Calculated properties

According to HSE06+D3(BJ), rhombohedral CB₄Cl₆O (R3m, rhombohedral) (under 3 GPa pressure) (remark: without LO-TO splitting) has a top zone-centre optical mode of 2279 cm^-1.

According to MACE-MPA-0 (machine-learned potential), tetragonal Ag₈Pd (I4/mmm, tetragonal) (remark: without LO-TO splitting) has a top zone-centre optical mode of 138 cm^-1.

At the PET-OMat-S (machine-learned potential) level, trigonal AgGeBi (P3m1, trigonal) (with the lattice vectors of AuGeBi) (remark: doubtful: it relaxed to a cell whose proportions differ from the given one's by over 8%; without LO-TO splitting) shows a top zone-centre optical mode of 156 cm^-1.

According to LDA, cubic perovskite yttrium orthoaluminate (remark: without LO-TO splitting) has a top zone-centre optical mode of 818 cm^-1.

At the N12 level, orthorhombic AuAg (Pmma, orthorhombic) (with the lattice vectors of PdAu) (remark: without LO-TO splitting) shows a top zone-centre optical mode of 190 cm^-1.

According to PBEsol, B2 ruthenium monosilicide ([111] axis strained uniaxially by -1.2%) (remark: without LO-TO splitting) has a top zone-centre optical mode of 269 cm^-1.

At the r2SCAN level, tetragonal Zn₂Ca₃Na (P4mm, tetragonal) (remark: without LO-TO splitting) shows a top zone-centre optical mode of 175 cm^-1.

At the PBEsol level, orthorhombic SnLa₃O (Imm2, orthorhombic) (remark: without LO-TO splitting) shows a top zone-centre optical mode of 342 cm^-1.

At the PBEsol level, chalcostibite copper antimony disulfide (Pnma, orthorhombic) ([100] axis strained uniaxially by +2.4%) (remark: without LO-TO splitting) shows a top zone-centre optical mode of 338 cm^-1. In experiments on CuSbS2 (orthorhombic chalcostibite, Pnma), the highest zone-centre phonon is 332 cm⁻¹ (film, Raman spectroscopy).

At the PBEsol level, tetragonal AlGaCu₂S₄ (I-4, tetragonal) (remark: without LO-TO splitting) shows a top zone-centre optical mode of 431 cm^-1.

According to r2SCAN, MoSi2-type PdTi₂ (remark: without LO-TO splitting) has a top zone-centre optical mode of 316 cm^-1.

At the PBEsol level, monoclinic Cr₅Ti (C2/m, monoclinic) (remark: without LO-TO splitting) shows a top zone-centre optical mode of 361 cm^-1.

At the r2SCAN level, orthorhombic CdSr₂S₃ (Immm, orthorhombic) (remark: without LO-TO splitting) shows a top zone-centre optical mode of 259 cm^-1.

At the vdW-DF3-opt1 level, cubic Zn₂TiHf (Fm-3m, cubic) (remark: without LO-TO splitting) shows a top zone-centre optical mode of 221 cm^-1.

At the HSEsol level, cubic SnTi₃ (Pm-3m, cubic) (uniaxial ε_[111] = +1%, ε⊥ = 0) (remark: without LO-TO splitting) shows a top zone-centre optical mode of 265 cm^-1.

At the r2SCAN level, NiCo4Pd (P2/m) (remark: without LO-TO splitting) shows a top zone-centre optical mode of 298 cm^-1.